Q: What does r²SCAN give for w-BAs?
A: The volume is 13.7 Å³ per atom.
In the lab, BAs (F-43m) shows a volume of 13.63 Å³/atom (diffraction).

Q: What does rVV10 give for monoclinic TaSn₃Se₆Te₂ in P2/m?
A: The volume is 28.1 Å³ per atom.